DFT results

Calculations on L21 YbAu$_{2}$In (-1.5% biaxial strain in the (111) plane) with LDA (VWN) yield a calculated energy gap of 0.00 eV.
Calculations on NaLiSc2Hf4O12 (Pm) with MACE-MPA-0 (machine-learned potential) yield a G$_{VRH}$ of 89.59 GPa, a Hill-averaged Young's modulus of 224.3 GPa, a ν$_{H}$ of 0.252, a polycrystalline longitudinal elastic wave velocity v$_{l}$ of 6.146 km s⁻¹, a polycrystalline transverse sound velocity of 3.540 km s⁻¹ and an elastic Debye temperature θ$_{D}$ of 512.4 K.
With DFT-PBE, we obtain for Zn$_{2}$Cu (Fd$\bar{3}$m) a crystal density of 7.682 g/cm3, an average nearest-neighbor distance ⟨d$_{NN}$⟩ of 2.599 Å, a unit-cell parameter a of 6.952 Å and an average Zn-site bond length (6 nearest neighbors) of 2.458 Å. In experiments on Zn2Cu (danbaite, cubic), the density is 7.36 g/cm³ (calculated from cell, X-ray).
Calculations on Ti7NiSi8 (Cm) (+0.8% biaxial strain in the (100) plane) with MACE-MPA-0 (machine-learned potential) yield a mean atomic volume of 14.6 Å3/atom.
With DFT-PBEsol, we obtain for Y$_{3}$AlN$_{4}$ (P$\bar{4}$3m) a crystal density of 4.608 g/cm3, an average nearest-neighbor distance ⟨d$_{NN}$⟩ of 2.076 Å, a unit-cell parameter a of 5.014 Å and an average Y-site bond length (4 nearest neighbors) of 2.244 Å.
With MACE-MPA-0 (machine-learned potential), we obtain for CuZnO$_{2}$ (P3m1) a mean atomic volume of 12.0 Å3/atom.
Calculations on InGaAl₂N₄ (No. 6) with HSEsol yield a calculated minimum direct band gap of 2.873 eV.
With DFT-PBE, we obtain for Cd2Sc2InGaO8 (C2/m) (-2% biaxial strain in the (010) plane) a mean atomic volume of 13.0 Å3/atom.
Calculations on Y$_{2}$Sc$_{2}$InN$_{5}$ (R3m) with PET-OMAD-S (machine-learned potential) yield a mean atomic volume of 12.7 Å3/atom.
With GFN1-xTB (tight binding), we obtain for Sn$_{2}$Si$_{4}$CGe$_{5}$ (Cm) a mean atomic volume of 21.7 Å3/atom.
Calculations on hawleyite (cadmium(II) sulfide) (+1.5% uniaxial strain along [001]) with DFT (r2SCAN) yield a mean atomic volume of 25.5 Å3/atom. When unstrained CdS (F-43m) is measured, the volume is 24.81 Å³/atom (diffraction).
With PBE0@PBE, we obtain for ZrMoO$_{5}$ (Pm) (+1% biaxial strain in the (010) plane) a calculated minimum direct band gap of 3.628 eV.
With DFT-PBE, we obtain for GeTiCSn (Pmm2) a ΔE$_{f}$ of 0.41 eV per atom.
With r2SCAN+rVV10, we obtain for Na4RuIrO6 (C2) a magnetic moment of 0.25 μ_B/atom.
Calculations on scandium sesquiselenide (Pnma) (+1% biaxial strain in the (100) plane) with DFT-PBE yield a mean atomic volume of 21.7 Å3/atom.
Calculations on LaYAl2O6 (I-42m) (at 12 GPa) with DFT-PBEsol yield a mean atomic volume of 9.9 Å3/atom.